Calculated properties

revPBE run on B1 NaH finished: formation energy = -0.15 eV atom⁻¹; vs lab value: formation enthalpy = -56 kJ/mol (298 K, calorimetry)
PBE0 run on AlB2-type CrB₂ finished: average volume per atom = 7.9 Å³/atom; vs lab value: volume = 7.82 Å³/atom (diffraction)
RPBE run on rutile NiF2 (P42/mnm) finished: formation energy = -1.65 eV atom⁻¹; vs lab value: formation enthalpy = -651.5 kJ/mol (298 K)
PET-OMAD, harmonic, on a structure that the potential relaxed and DFT didn't run on zinc-blende InSb (F-43m) (remark: without LO-TO splitting) finished: ω_max(Γ) = 175 cm⁻¹; vs lab value: highest zone-centre phonon = 184.8 cm⁻¹
GGA-PBEsol run on VAlTe₂O₈ (P2₁/c) finished: computed minimum direct band gap = 2.60 eV; vs lab value: band gap = 2.9 eV (UV-vis diffuse reflectance)
AFQMC, under hydrostatic pressure run on InP, on the r2SCAN+rVV10 structure (remark: in a supercell of 8 atoms, carried to the infinite crystal by the RPA) finished: incompressibility = 72 GPa; vs lab value: bulk modulus = 72.3 GPa (zincblende)
r²SCAN+D4 run on jalpaite CuAg₃S₂ finished: formation energy = -0.13 eV atom⁻¹
HSEsol run on C15 Co₂Sc (remark: in its own antiferromagnetic order) finished: magnetization M = 0.00 Bohr magnetons per atom
GGA-PBEsol run on Fe₂SrAs₂ (I4/mmm) (remark: the same as without the splitting, since it is a metal in PBEsol) finished: highest vibrational frequency at Γ including longitudinal-transverse optical splitting = 328 cm⁻¹
r²SCAN0 run on AuHf (P4/nmm) finished: average volume per atom = 19.2 Å³/atom
SCAN run on zinc-blende CdSe (F4̄3m) finished: isotropic shear modulus = 16.2 GPa, isotropic Young's modulus = 44.0 GPa, polycrystalline Poisson's ratio ν = 0.361, single-crystal elastic constant C11 = 64.7 GPa, single-crystal elastic constant C12 = 46.6 GPa, single-crystal elastic constant C13 = 46.6 GPa; vs lab value: CdSe (F-43m): Young's modulus = 53 GPa (film, on GaSb (211)B substrate, nanoindentation); CdSe (P63mc): shear modulus = 15.3 GPa, Poisson's ratio = 0.38 (polycrystal, 295 K, from pulse-echo speeds of sound)
HSEsol run on Zn₂Ca (Imma) finished: a-axis length = 4.565 Å, unit cell dimension b = 7.307 Å, unit-cell edge length c = 7.475 Å; vs lab value: a = 4.591, b = 7.337, c = 7.667 Å (on the paper's own axes)
BLYP run on A15 IrTi₃ finished: spin moment per Ti atom = 0.00 μB
PBE+D3 run on β-YF₃ finished: computed E_gap = 7.77 eV
BEEF-vdW run on TeCl₄ (C2/c) finished: average volume per atom = 33.3 Å³/atom; vs lab value: volume = 29.59 Å³/atom (173 K, diffraction)
rVV10 run on CaCu5-type Ni₅La (P6/mmm) finished: isotropic shear modulus = 57.3 GPa, isotropic Young's modulus = 151 GPa, polycrystalline Poisson's ratio ν = 0.315, single-crystal elastic constant C11 = 201 GPa, single-crystal elastic constant C12 = 108 GPa, single-crystal elastic constant C13 = 88.2 GPa; vs lab value: shear modulus = 59.2 GPa (ultrasound), Young's modulus = 162.8 GPa (0 K, resonant ultrasound), Poisson's ratio = 0.31 (ultrasound), C11 = 190 GPa (hexagonal), C12 = 96.9 GPa (hexagonal), C13 = 84.8 GPa (hexagonal)